SnO (space group R3c) by rev-vdW-DF2 → density 5.35 g/cm³ [observed: SnO (P4/nmm): density = 6.45 g/cm³ (given as specific gravity)]
Cs3Cr2Cl9 (space group R3m) by r2SCAN meta-GGA → volume 29.4 Å³ per atom [observed: Cs3Cr2Cl9 (P63/mmc): volume = 28.91 Å³/atom (diffraction)]
Li3Ca3AsP2 (space group P-62m) by HSE06 hybrid DFT → calculated least direct gap 2.03 eV
PbZrF6 (space group Cmme) by r²SCAN+rVV10 → formation energy -3.56 eV per atom
BaPtSb (space group Pnma) by r2SCAN meta-GGA → density 9.51 g/cm³, energy above competing phases 121 meV/atom, cohesive energy 4.39 eV/atom, states at Fermi level 0.58 per eV per atom
tetragonal GeAs by r²SCAN+rVV10 → volume 20.1 Å³ per atom
AgBiS2 (space group Fd-3m) by r2SCAN meta-GGA → electronic permittivity by r2SCAN 13.89
ScAg2 (space group I4/mmm) by r2SCAN meta-GGA → formation energy -0.29 eV per atom
Na2ThF6 (space group P321) by PBE0 → calculated band gap 9.80 eV
Pt2RhGe (space group Fmmm) by r2SCAN meta-GGA → net magnetic moment 0.00 μB per atom
Fe3Zn (space group P4/mmm) by r2SCAN meta-GGA → volume 12.1 Å³ per atom
Rb2LiDyBr6 (space group Fm-3m) by DFT (PBE) → bulk modulus 17 GPa
Pt6TlGe (space group I-42m) by r2SCAN meta-GGA → volume 16.1 Å³ per atom
YCoC2 (space group Amm2) by DFT (PBE) → density 5.92 g/cm³, energy above competing phases -100 meV/atom, cohesive energy 6.59 eV/atom, states at Fermi level 0.40 per eV per atom
GdPdPb (space group P-62m) by r2SCAN meta-GGA → density 11.29 g/cm³, energy above competing phases -66 meV/atom, cohesive energy 4.42 eV/atom, states at Fermi level 0.40 per eV per atom
Sc4NiPt (space group I422) by r2SCAN meta-GGA → net magnetic moment 0.31 μB per atom
BaZr2F10 (space group P21/c) by PBE0 → net magnetic moment 0.00 μB per atom
BaCaY2Te5 (space group Cmcm) by r²SCAN+rVV10 → density 5.28 g/cm³, cohesive energy 4.69 eV/atom
SrMg2Al2N4 (space group Cm) by derived from the RPA on formation and cohesion (on PBEsol's orbitals) → formation energy per N atom by the RPA -2.68 eV
KCuSb2TeSe3 (space group Cmcm) by r²SCAN+rVV10 → bulk modulus 42 GPa
Ba2Eu2P2O (space group I4/mmm) by r²SCAN+rVV10 → volume 26.9 Å³ per atom
AgMnVO4 (space group Pc) by r2SCAN meta-GGA → density 4.10 g/cm³, energy above competing phases 117 meV/atom, cohesive energy 5.06 eV/atom
HgB2O3F2 (space group Cmc21) by r²SCAN+rVV10 → shear modulus 33 GPa, Young's modulus 70 GPa
SnSe (space group P63mc) by HSE06 hybrid DFT → calculated least direct gap 0.30 eV [observed: SnSe (orthorhombic layered Pmcn, Pnma): smallest direct gap = 1.05 eV (300 K, polarised white-light reflection/transmission)]
BaMg2P2 (space group I4/mmm) by LAK → volume 24.3 Å³ per atom
Sr4Al2Ti2O11 (space group I4/mmm) by r2SCAN meta-GGA → net magnetic moment 0.00 μB per atom
fluorite-type SrCl2 by r²SCAN0 → calculated least direct gap 7.82 eV, density 3.10 g/cm³ [observed: band gap = 7.5 eV (Cl K and L2), density = 3.052 g/cm³ (cubic, 298 K)]
ReCo2 (space group Fd-3m) by r2SCAN meta-GGA → density 14.20 g/cm³, cohesive energy 5.59 eV/atom, states at Fermi level 0.707 per eV per atom
Yb3O4Cl (space group P4/mmm) by r2SCAN meta-GGA (remark: the magnetic order is undecided) → largest atomic moment 0.93 μB, magnetisation 0.28 T
Sr2NBr (space group R-3m) by HSE06 hybrid DFT → calculated band gap 2.91 eV
LaMgCo4 (space group F-43m) by r2SCAN meta-GGA → largest atomic moment 1.65 μB, magnetisation 0.68 T, size of the spin polarisation at Fermi level 77 %, lead of parallel spins over the best other order 20 meV per magnetic atom
BaMgSiS4 (space group I222) by r²SCAN+rVV10 → net magnetic moment 0.00 μB per atom